First-principles data

LuCo2Ge2 (lutetium cobalt germanide) [I4/mmm], -1.5% [001] uniaxial strain / MACE-MPA-0 (machine-learned potential) / volume: 15.5 Å³/atom
CSi4 [C2/m] / DFT (LDA) / volume: 15.3 Å³/atom
intermetallic Ga2Al [P4/mmm] / SOGGA / volume: 17.4 Å³/atom
intermetallic VCu3 [Pm-3m] / HISS / volume: 13.5 Å³/atom
LiLuS2 (lithium lutetium sulfide) [P-3m1] / hybrid DFT (HSE06) / volume: 19.8 Å³/atom
B2 VRu [Pm-3m], +1.5% [111] uniaxial strain / OFR2 / volume: 13.3 Å³/atom; vs observed: unstrained VRu (Pm-3m): volume = 13.50 Å³/atom (diffraction)
Mg3Sb2O8 [R-3m] / r2SCANh / volume: 11.8 Å³/atom
La4PAsSb2 [P2/m], -0.5% [001] uniaxial strain / hybrid DFT (HSE06) / volume: 31.5 Å³/atom
ZrPtS3Te [P3m1], +1% isotropic strain within the (0001) plane / r2SCAN+D3(BJ) / volume: 23.1 Å³/atom
Ba2Nb2O7 (barium niobium oxide) [C2/m], 12 GPa / BEEF-vdW / volume: 14.9 Å³/atom
B3AlAsSb3 [P3m1] / PET-OMAD-S (machine-learned potential) / volume: 18.9 Å³/atom
W2OF8 [C2/m], +1.2% isotropic strain within the (001) plane / DFT (LDA) / volume: 14.0 Å³/atom
Nb3Ge5As [C2] / DFT-PBEsol / volume: 15.9 Å³/atom
Mg2CuGaTe4 (magnesium copper gallium telluride) [I-42m] / DFT (r2SCAN) / volume: 30.5 Å³/atom
POF [P1] / r2SCAN+D3(BJ) / volume: 15.6 Å³/atom
Ni6AlSi (nickel aluminum silicide) [P4/mmm] / DFT-PBEsol / volume: 10.6 Å³/atom
intermetallic Ca2MgAl3 [R-3m] / r2SCAN+D3(BJ)-ATM / volume: 22.3 Å³/atom
BeZnS2 (beryllium zinc sulfide) [R3m], +0.8% isotropic strain within the (0001) plane / DFT-PBEsol / volume: 16.8 Å³/atom
PdCu2Al [P4/mmm] / DFT (LDA) / volume: 12.3 Å³/atom
intermetallic TaRu2In [P4/mmm] / r2SCAN+SOC / volume: 16.1 Å³/atom
Ti4N3O [Cmmm] / DFT (r2SCAN) / volume: 9.6 Å³/atom
ZrTiSnS6 (zirconium titanium tin sulfide) [P3m1], +1% [11-20] uniaxial strain / rVV10 / volume: 22.3 Å³/atom
stannite CZGeSe, -2% isotropic strain within the (001) plane / DFT-PBEsol / volume: 21.1 Å³/atom; vs observed: unstrained Cu2ZnGeSe4 (I-42m): volume = 21.73 Å³/atom (diffraction)
CsZn2BO3Cl2 [R32] / MS1 / volume: 23.5 Å³/atom
double perovskite Ba2CdWO6 [Fm-3m] / PBEsol+D3(BJ) / volume: 14.1 Å³/atom
Hf2TiSnSe8 (hafnium titanium tin selenide) [C2/m] / rVV10 / volume: 25.5 Å³/atom
K2Na2SeTe [P4mm] / DFT-PBEsol / volume: 31.2 Å³/atom
intermetallic CaMg2Al2 [I4/mmm] / DFT (r2SCAN) / volume: 24.1 Å³/atom
CsAsH [P-1] / DFT (r2SCAN) / volume: 29.6 Å³/atom
intermetallic CuIn [P6/mmm] / optB86b-vdW / volume: 18.6 Å³/atom
intermetallic Mn4Pd3Ni [P4/mmm] / hybrid DFT (HSE06) / volume: 14.9 Å³/atom
Ag3P11 (silver phosphide) [Cm] / PET-OMat-S (machine-learned potential) / volume: 20.8 Å³/atom; vs observed: volume = 20.31 Å³/atom (diffraction)